{"formula": "trigonal MnScSb2", "sg": "P-3m1", "xc": "HSE06 hybrid DFT", "stiffness matrix element C13 [GPa]": 48.35, "stiffness matrix element C33 [GPa]": 104.7, "stiffness matrix element C44 [GPa]": 43.97, "highest spin moment of any atom [μB]": 4.393, "ν_VRH": 0.304, "longitudinal sound velocity vl (polycrystalline) [km s⁻¹]": 4.099}
{"formula": "orthorhombic BaAg2SiTe3Se", "sg": "Cmm2", "xc": "DFT (PBEsol)", "remark": "without LO-TO splitting", "top zone-centre optical mode [cm^-1]": 404}
{"formula": "trigonal Ga4N2PAs", "sg": "P3m1", "case": "ordered, space group P3m1, 10% unlike pairs", "xc": "optB88-vdW", "remark": "doubtful: it includes the strain energy of another functional's geometry", "energy per atom referenced to the P3m1-ordered phase with 40% unlike pairs [meV atom⁻¹]": -19.31}
{"formula": "trigonal Cd2SnS2Te", "sg": "P3m1", "xc": "PET-MAD-S 1.6 (machine-learned potential)", "remark": "without LO-TO splitting", "top zone-centre optical mode [cm^-1]": 233}
{"formula": "Ni", "xc": "r2SCAN meta-GGA", "B0 [GPa]": 215, "measured": "bulk modulus 186 GPa (300 K)"}
{"formula": "monoclinic Zr4SnTe10", "sg": "C2/m", "xc": "r2SCAN+D3(BJ)", "⟨d⟩ from the Te site to its 3 NNs [Å]": 2.918}
{"formula": "orthorhombic ordered ZrS1.5Se0.5", "sg": "Fmm2", "xc": "rVV10", "heat of formation [eV atom⁻¹]": -1.27}
{"formula": "gamma-GeTe", "sg": "Pnma", "case": "at 2 GPa", "xc": "rev-vdW-DF2", "average volume per atom [Å^3/atom]": 25.9, "measured": "GeTe (Fm-3m) at ambient pressure: volume 27.27 Å³/atom (diffraction)"}
{"formula": "monoclinic S", "sg": "P21/c", "xc": "r2SCAN+D3(BJ)", "lattice constant a [Å]": 9.701, "lattice parameter b [Å]": 7.683, "lattice parameter c [Å]": 9.357, "D_calc [g/cm^3]": 2.188, "mean nearest-neighbour distance [Å]": 2.002, "conventional-cell β [deg]": 102.4, "measured": "a = 9.68, b = 7.641, c = 9.409 Å (163 K, X-ray structure analysis, on the paper's own axes), density 1.982 g/cm³ (beta (monoclinic))"}
{"formula": "Os4IrCoSi2", "sg": "P-4m2", "case": "on the lattice of Mo4IrCoSi2", "xc": "r2SCAN meta-GGA", "near-Fermi-level density of states (DOS, window half-width ≈ 0.2 eV) [states/eV per atom]": 0.871, "spin polarisation of the electronic states near the Fermi level [%]": 2.79, "highest spin moment of any atom [μB]": 2.015}
{"formula": "tetragonal Ce3Ni2B2N3", "sg": "I4/mmm", "case": "+0.5% (001) biaxial strain", "xc": "HSE06 hybrid DFT", "near-Fermi-level density of states (DOS, window half-width ≈ 0.2 eV) [states/eV per atom]": 0.548}
{"formula": "rhombohedral Ga4N3P", "sg": "R3m", "case": "external pressure of 6 GPa", "xc": "r2SCAN meta-GGA", "near-Fermi-level density of states (DOS, window half-width ≈ 0.2 eV) [states/eV per atom]": 0.048}
{"formula": "hexagonal LiAgC2", "sg": "P-6m2", "xc": "MN15-L", "me* [mₑ]": 0.35}
{"formula": "tetragonal LaOBr", "sg": "P4/nmm", "xc": "rev-vdW-DF2", "calculated E_gap [eV]": 3.65, "measured": "optical gap 5.35 eV (powder, diffuse reflectance edge)"}
{"formula": "LaPdPtGe2", "sg": "I-4m2", "xc": "r2SCAN+SOC", "average volume per atom [Å^3/atom]": 19.5}
{"formula": "tetragonal MnRu5Si4", "sg": "P4/mmm", "xc": "r2SCAN meta-GGA", "remark": "not the ground state", "Debye temperature from elastic constants [K]": 489.2}
{"formula": "monoclinic ZrPd3Ge2Si2", "sg": "Pm", "xc": "HSE06 hybrid DFT", "calculated E_gap [eV]": 0.00}
{"formula": "cubic Co7Al", "sg": "Fm-3m", "case": "+0.8% (001) biaxial strain", "xc": "r2SCAN meta-GGA", "total magnetic moment per atom [Bohr magnetons per atom]": 1.45}
{"formula": "monoclinic Sc5Co", "sg": "C2/m", "case": "+1% (001) biaxial strain", "xc": "r2SCAN meta-GGA", "longest center-to-vertex distance in the Co coordination polyhedron [Å]": 2.810, "strain perpendicular to the (001) plane [%]": -0.820}
{"formula": "hexagonal MoFe5", "sg": "P-62m", "xc": "PBEsol+SOC", "near-Fermi-level density of states (DOS, window half-width ≈ 0.2 eV) [states/eV per atom]": 1.122, "highest spin moment of any atom [μB]": 0.617, "maximum magnitude of the site-projected orbital moment [μB]": 0.026}
{"formula": "tetragonal ordered Pd2Ge0.5Si0.5", "sg": "P4/mmm", "xc": "PBEsol+SOC", "near-Fermi-level density of states (DOS, window half-width ≈ 0.2 eV) [states/eV per atom]": 0.334}
{"formula": "rhombohedral Ti6CSb", "sg": "R-3", "xc": "HSE06 hybrid DFT", "calculated E_gap [eV]": 0.00}
{"formula": "monoclinic Pb5Se6", "sg": "C2/m", "xc": "r2SCAN meta-GGA", "near-Fermi-level density of states (DOS, window half-width ≈ 0.4 eV) [states/eV per atom]": 0.558}
{"formula": "rhombohedral ZrTeHI", "sg": "R3m", "xc": "HLE17", "hole eff. mass (directional harmonic avg.) [mₑ]": 0.749}